{"formula": "Ti2Cl3I3", "sg": "Pm", "case": "under uniaxial strain of +2.25% in the [010] direction", "xc": "vdW-DF-cx", "mean atomic volume [Å3/atom]": 30}
{"formula": "cubic MoF6", "sg": "Im-3m", "xc": "r²SCAN+rVV10", "mean atomic volume [Å3/atom]": 18, "observed": "MoF6 (Pnma): volume 14.84 Å³/atom (diffraction)"}
{"formula": "Li3Cu2Zn3", "sg": "P4mm", "xc": "PBE", "mean atomic volume [Å3/atom]": 14}
{"formula": "CuCo2Ni3", "sg": "C2/m", "xc": "PBEsol", "mean atomic volume [Å3/atom]": 11}
{"formula": "Nb2W2Mo", "sg": "C2/m", "case": "-2% (001) biaxial strain", "xc": "LDA", "mean atomic volume [Å3/atom]": 16}
{"formula": "Li2AgNbO4", "sg": "P-6m2", "xc": "MACE-MPA-0 (machine-learned potential)", "mean atomic volume [Å3/atom]": 13}
{"formula": "cubic antiperovskite Ba3NBi", "xc": "PET-OMat-S (machine-learned potential)", "mean atomic volume [Å3/atom]": 35}
{"formula": "Li2HfMoO6", "sg": "R3", "xc": "CHGNet 0.3.0 (machine-learned potential)", "mean atomic volume [Å3/atom]": 12}